We ran PET-OMat-S (machine-learned potential) on Ca2TiMnO6 (P4/mmm) (remark: not the ground state; without LO-TO splitting) and found that its highest phonon wavenumber at q = 0 (without LO–TO splitting) is 722 1/cm. When Ag2Cu3NiSn2 (Pm) (+2% uniaxial strain parallel to [001]) is calculated with MACE-MPA-0 (machine-learned potential), the volume is 15.9 Å³/atom. We ran PBE+D3 on ordered InSe0.75S0.25 (P3m1) and found that its m_e* is 0.08 m0. We ran AM05 on ordered Sn0.25Ge0.25Si0.5O2 (Imm2) and found that its hole effective mass (harmonic mean over directions) is 1.339 m0. When ScPb2NbO6 (Amm2) (-1% biaxial strain in the (001) plane) is calculated with WC, the calculated lowest direct bandgap is 2.740 eV. Measurements on unstrained ScPb2NbO6 (alloy, Pm-3m) find a band gap of 3.2 eV (optical absorption edge). We ran DFT-HSE06 on ordered Si0.5Ge0.25Sn0.25 (R3m) (+0.8% uniaxial strain parallel to [1-100]) and found that its calculated energy band gap is 0.42 eV. We ran DFT-PBE on Cr3Fe3Sn2 (P-6m2) (-1% uniaxial strain parallel to [0001]) and found that its electronic density of states near the Fermi level (within about 0.2 eV) is 0.706 states/eV per atom, its spin polarisation near the Fermi level is 22.31 %, its largest local spin magnetic moment μ_spin is 2.200 Bohr magnetons, its strain energy is 1.176 meV atom⁻¹ and its uniaxial tensile stress (negative in compression) is -2.457 GPa. We ran DFT-PBEsol on an atomically thin sheet of NbWS4 and found that its E_form is -1.01 eV per atom. When TiTaSi (Pnma) is calculated with WC, the electronic density of states near the Fermi level (within about 0.4 eV) is 0.579 states/eV per atom. We ran DFT-PBE on BaFe2P2I2 (Immm) (non-spin-polarized) and found that its calculated energy band gap is 0.00 eV. When SiC (carborundum) (Amm2) ((001) biaxial strain, ε = +1%) is calculated with non-SCC DFTB (tight binding), the volume is 11.5 Å³/atom. When unstrained SiC (27-layer polytype, R3m) is measured, the volume is 10.34 Å³/atom (diffraction). When ordered SrHf0.5Zr0.5O3 (P4/mmm) (pressure: 6 GPa) is calculated with PET-MAD-S 1.6 (machine-learned potential), the volume is 13.6 Å³/atom. We ran DFT-PBE on CoAgAl2 (P4/mmm) (remark: not the ground state) and found that its density ρ is 6.525 g cm⁻³, its average nearest-neighbor distance ⟨d_NN⟩ is 2.633 Å, its a is 4.272 Å, its unit-cell parameter c is 3.078 Å and its Ag-site bond length averaged over the 8 nearest neighbours is 2.633 Å. When TaTi3Si3Ge (Pmm2) is calculated with MACE-MPA-0 (machine-learned potential), the lowest ω_opt(Γ) (< 0 if imaginary) is -61.87 1/cm. When GeGaInTe4 (I-4m2) is calculated with MACE-MPA-0 (machine-learned potential), the lowest ω_opt(Γ) (< 0 if imaginary) is -83.22 1/cm. When LiSi2 (P-3m1) is calculated with DFT-PBEsol, the density ρ is 1.942 g cm⁻³, the average nearest-neighbor distance ⟨d_NN⟩ is 2.493 Å, the a is 3.795 Å and the Li-site bond length averaged over the 6 nearest neighbours is 2.812 Å.